{"compound": "NaCl-type potassium hydride", "method": "DFT-PBE", "shear modulus (Hill average) [GPa]": 10.65, "Young's modulus (Hill average) [GPa]": 25.46, "elastic constant C11 [GPa]": 28.75, "elastic constant C12 [GPa]": 6.48, "elastic constant C44 [GPa]": 10.35}
{"compound": "tausonite (STO)", "observed": "shear modulus 116.78 GPa (perovskite, 298 K, Hill average of single-crystal elastic constants, ultrasonic pulse), Young's modulus 267 GPa, C11 322 GPa (cubic perovskite, resonant ultrasound spectroscopy), C12 102 GPa (cubic perovskite, single crystal, 300 K, resonant ultrasound spectroscopy), C44 125 GPa (cubic perovskite, resonant ultrasound spectroscopy)", "method": "DFT-PBE", "shear modulus (Hill average) [GPa]": 118.3, "Young's modulus (Hill average) [GPa]": 291.3, "elastic constant C11 [GPa]": 334.7, "elastic constant C12 [GPa]": 103.1, "elastic constant C44 [GPa]": 120.1}
{"compound": "wurtzite InN", "space_group": "P63mc", "observed": "C12 104 GPa (298 K); InN (P63mc): C11 225 GPa (film, grazing-incidence inelastic x-ray scattering), C13 108 GPa (film, grazing-incidence inelastic x-ray scattering), C33 265 GPa (film, grazing-incidence inelastic x-ray scattering)", "method": "GFN1-xTB (tight binding)", "shear modulus (Hill average) [GPa]": 28.56, "Young's modulus (Hill average) [GPa]": 76.22, "elastic constant C11 [GPa]": 118.8, "elastic constant C12 [GPa]": 56.95, "elastic constant C13 [GPa]": 52.31, "elastic constant C33 [GPa]": 130.8}
{"compound": "Al3PAs2", "space_group": "Imm2, #44", "system": "fixed Ga3PAs2 cell", "method": "GFN1-xTB (tight binding)", "shear modulus (Hill average) [GPa]": 28.15, "Young's modulus (Hill average) [GPa]": 68.87, "Poisson's ratio (Hill average)": 0.223, "longitudinal speed of sound in a polycrystal [km/s]": 5.056, "transverse speed of sound in a polycrystal [km/s]": 3.019, "elastic Debye temperature [K]": 347.5}
{"compound": "ordered InSe0.5S0.5", "space_group": "P-6m2, #187", "method": "PET-OMat-S+D3(BJ) (machine-learned potential)", "shear modulus (Hill average) [GPa]": 15.98, "Young's modulus (Hill average) [GPa]": 40.84, "elastic constant C11 [GPa]": 70.67, "elastic constant C12 [GPa]": 27.10, "elastic constant C13 [GPa]": 13.28, "elastic constant C33 [GPa]": 41.56}
{"compound": "BiSb7", "space_group": "R3m, #160", "method": "DFT (LDA)", "shear modulus (Hill average) [GPa]": 27.22, "Young's modulus (Hill average) [GPa]": 68.34, "elastic constant C11 [GPa]": 100.6, "elastic constant C12 [GPa]": 29.40, "elastic constant C13 [GPa]": 30.67, "elastic constant C33 [GPa]": 54.25}
{"compound": "zinc-blende GaSb", "space_group": "F-43m", "system": "on the lattice of GaBi", "observed": "unstrained GaSb (F-43m): shear modulus 34 GPa (polycrystal, 298 K), C11 88.3 GPa, longitudinal speed of sound 4.3 km/s; unstrained GaSb (cubic, F-43m): C44 43.3 GPa (298 K); unstrained GaSb (sphalerite, F-43m): Young's modulus 76 GPa, Poisson's ratio 0.3", "method": "DFT-PBE", "shear modulus (Hill average) [GPa]": 24.46, "Young's modulus (Hill average) [GPa]": 56.28, "elastic constant C11 [GPa]": 51.94, "elastic constant C44 [GPa]": 29.14, "Poisson's ratio (Hill average)": 0.150, "longitudinal speed of sound in a polycrystal [km/s]": 3.576}
{"compound": "ordered Ta0.5Nb0.5N", "space_group": "Pmma, #51", "method": "SevenNet-l3i5 (machine-learned potential)", "shear modulus (Hill average) [GPa]": 161.4, "Young's modulus (Hill average) [GPa]": 415.3, "Poisson's ratio (Hill average)": 0.287, "longitudinal speed of sound in a polycrystal [km/s]": 6.844, "transverse speed of sound in a polycrystal [km/s]": 3.742, "elastic Debye temperature [K]": 560.8}
{"compound": "B2 RuAl", "space_group": "Pm-3m", "observed": "shear modulus 106 GPa (polycrystal, experimental column of Table 8), Young's modulus 267 GPa, Poisson's ratio 0.28 (polycrystal, experimental column of Table 8)", "method": "CHGNet 0.3.0 (machine-learned potential)", "shear modulus (Hill average) [GPa]": 45.59, "Young's modulus (Hill average) [GPa]": 127.2, "elastic constant C11 [GPa]": 263.6, "elastic constant C12 [GPa]": 170.6, "elastic constant C44 [GPa]": 44.99, "Poisson's ratio (Hill average)": 0.395}
{"compound": "NbIr2BiS8", "space_group": "Pmn2_1, #31", "method": "PET-MAD-S 1.6+D3(BJ) (machine-learned potential)", "shear modulus (Hill average) [GPa]": 20.60, "Young's modulus (Hill average) [GPa]": 52.31, "Poisson's ratio (Hill average)": 0.270}
{"compound": "indium(III) antimonide (InSb)", "observed": "shear modulus 24.2 GPa (zincblende, isotropic polycrystal average), Young's modulus 61.9 GPa (zincblende, isotropic polycrystal average), C11 66.69 GPa (300 K, ultrasound), C12 36.7 GPa (zincblende, 298 K), C44 30.2 GPa (cubic ZnS structure), Poisson's ratio 0.298 (isotropic average of measured elastic constants)", "method": "RPBE+D3", "remark": "doubtful", "shear modulus (Hill average) [GPa]": 19.24, "Young's modulus (Hill average) [GPa]": 49.65, "elastic constant C11 [GPa]": 55.99, "elastic constant C12 [GPa]": 31.15, "elastic constant C44 [GPa]": 25.81, "Poisson's ratio (Hill average)": 0.290}
{"compound": "Co2Mn", "space_group": "Fd-3m, #227", "method": "PET-OMat-S (machine-learned potential)", "shear modulus (Hill average) [GPa]": 51.39, "Young's modulus (Hill average) [GPa]": 139.0, "elastic constant C11 [GPa]": 196.6, "elastic constant C12 [GPa]": 136.7, "elastic constant C44 [GPa]": 73.82, "Poisson's ratio (Hill average)": 0.352}
{"compound": "ordered Ta0.5Nb0.5C", "space_group": "P-6m2, #187", "method": "MACE-MPA-0 (machine-learned potential)", "shear modulus (Hill average) [GPa]": 77.40, "Young's modulus (Hill average) [GPa]": 212.9, "Poisson's ratio (Hill average)": 0.375, "longitudinal speed of sound in a polycrystal [km/s]": 6.400, "transverse speed of sound in a polycrystal [km/s]": 2.859, "elastic Debye temperature [K]": 407.8}
{"compound": "lithium arsenide (Li3As)", "space_group": "P6_3/mmc, #194", "system": "fixed Li3P cell", "method": "WC", "shear modulus (Hill average) [GPa]": 37.48, "Young's modulus (Hill average) [GPa]": 89.38, "elastic constant C11 [GPa]": 119.7, "elastic constant C12 [GPa]": 29.75, "elastic constant C13 [GPa]": 6.41}
{"compound": "Al2GaInO6", "space_group": "R3, #146", "method": "SevenNet-0 (machine-learned potential)", "shear modulus (Hill average) [GPa]": 83.52, "Young's modulus (Hill average) [GPa]": 218.8, "elastic constant C11 [GPa]": 337.6, "elastic constant C12 [GPa]": 156.4, "elastic constant C13 [GPa]": 111.5, "elastic constant C33 [GPa]": 301.4}
{"compound": "Zr4Al2CN", "space_group": "P-3m1", "method": "PET-MAD-S 1.6 (machine-learned potential)", "shear modulus (Hill average) [GPa]": 97.17, "Young's modulus (Hill average) [GPa]": 231.1, "elastic constant C11 [GPa]": 258.1, "elastic constant C12 [GPa]": 57.12, "elastic constant C13 [GPa]": 65.72, "elastic constant C33 [GPa]": 223.8}
{"compound": "AlTlSb2", "space_group": "P-4m2, #115", "method": "DFT-PBEsol", "shear modulus (Hill average) [GPa]": 19.95, "Young's modulus (Hill average) [GPa]": 51.94, "elastic constant C11 [GPa]": 73.75, "elastic constant C12 [GPa]": 24.59, "elastic constant C13 [GPa]": 34.14, "elastic constant C33 [GPa]": 60.16}
{"compound": "GaAlPSb", "space_group": "Pmm2", "method": "DFT-r2SCAN", "shear modulus (Hill average) [GPa]": 41.65, "Young's modulus (Hill average) [GPa]": 104.1, "Poisson's ratio (Hill average)": 0.249, "Vickers hardness (empirical estimate) [GPa]": 6.289, "longitudinal speed of sound in a polycrystal [km/s]": 5.437}
{"compound": "Ni8FeMn7", "space_group": "Fmmm, #69", "method": "PET-OMat-S (machine-learned potential)", "shear modulus (Hill average) [GPa]": 42.50, "Young's modulus (Hill average) [GPa]": 117.0, "Poisson's ratio (Hill average)": 0.377, "longitudinal speed of sound in a polycrystal [km/s]": 5.288, "transverse speed of sound in a polycrystal [km/s]": 2.350, "elastic Debye temperature [K]": 342.3}
{"compound": "ordered Cd0.5Zn0.5S", "space_group": "P-4m2, #115", "method": "Stillinger-Weber (force field)", "shear modulus (Hill average) [GPa]": 33.39, "Young's modulus (Hill average) [GPa]": 87.01, "elastic constant C11 [GPa]": 136.6, "elastic constant C12 [GPa]": 39.45, "elastic constant C13 [GPa]": 51.28, "elastic constant C33 [GPa]": 106.8}
{"compound": "RuSnBa2O6", "space_group": "Fm-3m, #225", "method": "SevenNet-l3i5 (machine-learned potential)", "shear modulus (Hill average) [GPa]": 69.80, "Young's modulus (Hill average) [GPa]": 181.2, "elastic constant C11 [GPa]": 242.3, "elastic constant C12 [GPa]": 102.8, "elastic constant C44 [GPa]": 69.83, "Poisson's ratio (Hill average)": 0.298}
{"compound": "Ga3P2As", "space_group": "Imm2, #44", "method": "MACE-MPA-0 (machine-learned potential)", "shear modulus (Hill average) [GPa]": 42.42, "Young's modulus (Hill average) [GPa]": 107.8, "Poisson's ratio (Hill average)": 0.271, "Vickers hardness (empirical estimate) [GPa]": 6.405, "longitudinal speed of sound in a polycrystal [km/s]": 5.532, "transverse speed of sound in a polycrystal [km/s]": 3.103}
{"compound": "W2MoSi6", "space_group": "C222", "method": "DFT-PBEsol", "shear modulus (Hill average) [GPa]": 158.9, "Young's modulus (Hill average) [GPa]": 387.6, "Poisson's ratio (Hill average)": 0.220, "longitudinal speed of sound in a polycrystal [km/s]": 7.095, "transverse speed of sound in a polycrystal [km/s]": 4.253, "elastic Debye temperature [K]": 591.6}
{"compound": "AlGaAs2", "space_group": "Pmn21", "method": "DFT-PBE", "shear modulus (Hill average) [GPa]": 38.94, "Young's modulus (Hill average) [GPa]": 96.89}
{"compound": "ordered Hf0.5Ti0.5Se2", "space_group": "Pc, #7", "method": "SevenNet-0 (machine-learned potential)", "shear modulus (Hill average) [GPa]": 22.24, "Young's modulus (Hill average) [GPa]": 59.79, "Poisson's ratio (Hill average)": 0.344, "longitudinal speed of sound in a polycrystal [km/s]": 3.799, "transverse speed of sound in a polycrystal [km/s]": 1.853, "elastic Debye temperature [K]": 217.4}
{"compound": "L12 Ni3Fe", "space_group": "Pm-3m", "observed": "C11 246 GPa (298 K), C12 153.8 GPa (rectangular parallelepiped resonance), C44 123 GPa (rectangular parallelepiped resonance)", "method": "EAM (force field)", "shear modulus (Hill average) [GPa]": 69.89, "Young's modulus (Hill average) [GPa]": 182.9, "elastic constant C11 [GPa]": 202.1, "elastic constant C12 [GPa]": 137.8, "elastic constant C44 [GPa]": 116.8}
{"compound": "Al4P3As", "space_group": "I-42m", "method": "GFN1-xTB (tight binding)", "shear modulus (Hill average) [GPa]": 35.98, "Young's modulus (Hill average) [GPa]": 92.05, "elastic constant C11 [GPa]": 101.2, "elastic constant C12 [GPa]": 53.68, "elastic constant C13 [GPa]": 53.69, "elastic constant C33 [GPa]": 100.8}
{"compound": "InBAsSb", "space_group": "P3m1, #156", "method": "DFT-PBE", "remark": "doubtful", "shear modulus (Hill average) [GPa]": 37.79, "Young's modulus (Hill average) [GPa]": 94.17, "elastic constant C11 [GPa]": 111.6, "elastic constant C12 [GPa]": 34.80, "elastic constant C13 [GPa]": 26.99, "elastic constant C33 [GPa]": 160.2}
{"compound": "Al5Ga2", "space_group": "C2/m, #12", "method": "PET-OMAD-S (machine-learned potential)", "shear modulus (Hill average) [GPa]": 22.02, "Young's modulus (Hill average) [GPa]": 60.09}
{"compound": "HgZn2S2Te", "space_group": "P3m1, #156", "system": "fixed Cd2HgS2Te cell", "method": "DFT-PBEsol", "shear modulus (Hill average) [GPa]": 15.70, "Young's modulus (Hill average) [GPa]": 39.41, "elastic constant C11 [GPa]": 41.46, "elastic constant C12 [GPa]": 18.44, "elastic constant C13 [GPa]": 13.03, "elastic constant C33 [GPa]": 73.81}
{"compound": "Hg2SSe", "space_group": "P3m1", "method": "PET-OMAD-S+D3(BJ) (machine-learned potential)", "shear modulus (Hill average) [GPa]": 11.40, "Young's modulus (Hill average) [GPa]": 32.11, "elastic constant C11 [GPa]": 73.68, "elastic constant C12 [GPa]": 54.16, "elastic constant C13 [GPa]": 45.45, "elastic constant C33 [GPa]": 89.97}
{"compound": "CSi2N4", "space_group": "P2_1/m, #11", "method": "PET-OMAD-S (machine-learned potential)", "shear modulus (Hill average) [GPa]": 124.7, "Young's modulus (Hill average) [GPa]": 322.6, "Poisson's ratio (Hill average)": 0.294, "Vickers hardness (empirical estimate) [GPa]": 18.83, "longitudinal speed of sound in a polycrystal [km/s]": 11.43, "transverse speed of sound in a polycrystal [km/s]": 6.175}